## NiSi2 (Fm-3m), at 8 GPa
PET-MAD-S 1.6 (machine-learned potential) results
mean atomic volume: 12 A^3/atom
measured: NiSi2 (Fm-3m) at ambient pressure: volume = 13.17 Å³/atom (diffraction)

## Al4Ni3Co (P4/mmm), +1.5% isotropic strain within the (001) plane
EAM (force field) results
mean atomic volume: 13 A^3/atom

## Al2TiSc3O9 (P4/mmm)
GGA-PBEsol results
mean atomic volume: 10 A^3/atom

## Sn2LaNaO6 (I-42m)
MACE-MPA-0 (machine-learned potential) results
mean atomic volume: 13 A^3/atom